At the WC level, Co1 F6 Ga1 Rb1 (space group P-31c) shows a calculated band gap of 0.00 eV.

At the HSE06 level, Cl6 Cr1 Rb1 V1 (space group P-31c) shows a calculated band gap of 1.68 eV.

At the PBEsol level, Be1 Ca1 O2 (space group I-42d) shows a calculated band gap of 4.85 eV.

At the r2SCAN level, As3 P2 Sb1 Sc3 Y3 (space group Cm) shows a calculated band gap of 0.00 eV.

At the HSE06 level, Mn1 Mo5 (space group Cmmm) (remark: not the ground state) shows a calculated band gap of 0.00 eV.

According to B3PW91, K1 Sb1 Se1 Te1 (space group R3m) has a calculated band gap of 1.75 eV.

At the optPBE-vdW level, Cr1 Hf2 N1 (space group P63/mmc) (remark: not the ground state) shows a calculated band gap of 0.00 eV.

At the PBEsol level, Cr1 Ga1 O6 V2 (space group R3) shows a calculated band gap of 0.00 eV.

At the PBEsol level, Cu2 K1 Rb3 Sb2 (space group Pm) (uniaxial strain ∥ [100]: -2.4%) shows a calculated band gap of 1.11 eV.

According to LDA, Cd1 Pb1 Se2 (space group I-42d) has a calculated band gap of 0.98 eV.

According to HSE06, Ga5NPAs3 (space group P1) (Cm order with 42% unlike pairs) has a calculated band gap of 0.67 eV.

At the rev-vdW-DF2 level, Sn2TeSe6 (space group P-31m) (remark: doubtful: the gap is so narrow that the bands may be crossed or inverted) shows a calculated band gap of 0.06 eV.

According to M06-SX, Mg1 Pb1 Se2 (space group P4/mmm) (remark: doubtful: so small a gap may close between the k-points) has a calculated band gap of 0.09 eV.

At the rev-vdW-DF2 level, In1 Pb1 Pt1 (space group P4/nmm) shows a calculated band gap of 0.00 eV.

According to HSE06, Ag2ZnSnS4 (silver zinc tin sulfide) (space group C2) has a calculated band gap of 1.59 eV.

According to evGW@r²SCAN, Br6 Os1 Tl1 (space group R-3m) has a calculated band gap of 1.98 eV.

At the r2SCAN level, Ag2 Cd1 Se2 Si1 Te2 (space group Fmm2) ((001) in-plane biaxial strain of +2%) shows a calculated band gap of 0.40 eV.

At the HSE06 level, Ca2Pt (space group Fm-3m) shows a calculated band gap of 0.00 eV.

According to PBEsol, Hg4 Pb1 S5 (space group I4/mmm) (external pressure of 0.5 GPa) has a calculated band gap of 0.00 eV.

According to HSE06, Ge1 Hg3 S2 Se2 (space group Cmmm) (at the lattice parameters of Pb3GeS2Se2) has a calculated band gap of 0.00 eV.

At the MS2 level, In4C2SSe (space group I-4) shows a calculated band gap of 0.63 eV.

At the PBEsol level, Ge4 Ni2 V1 Zr1 (space group P4mm) shows a calculated band gap of 0.00 eV.

According to WC, SiGeO4 (space group I-4) (+3.6% shear strain between [100] and [001]) has a calculated band gap of 5.18 eV.

At the SCAN level, Nb1 S6 Sn1 Ti1 (space group P-31c) shows a calculated band gap of 0.00 eV.

According to HSE06, Al2 Zn5 (space group I4/mmm) (external pressure of 2.5 GPa) has a calculated band gap of 0.00 eV.

According to MS2, CaTiPb2O6 (space group F-43m) has a calculated band gap of 2.45 eV.

At the HSE06 level, calcium ferrite-type CaAl2O4 ((001) in-plane biaxial strain of +3%) shows a calculated band gap of 6.96 eV.

According to r2SCAN, CaBrCl (calcium bromide chloride) (space group Cmmm) has a calculated band gap of 5.39 eV.

According to HSE06+D3(BJ), Bi1 C2 Cl4 N3 (space group Cmcm) has a calculated band gap of 0.00 eV.

According to HSE03, K2NiF4-type strontium orthotitanate (uniaxial strain ∥ [110]: +3%) has a calculated band gap of 3.10 eV. As measured, unstrained Sr2TiO4 (I4/mmm) has a band gap of 3.52 eV (powder, 295 K, diffuse reflectance).

At the HSE06 level, Al5 As1 P2 Sb2 (space group P1) shows a calculated band gap of 1.40 eV.

At the HSE06 level, a sheet of Ge2S3Se (on the lattice of Sn2S3Se) shows a calculated band gap of 1.28 eV.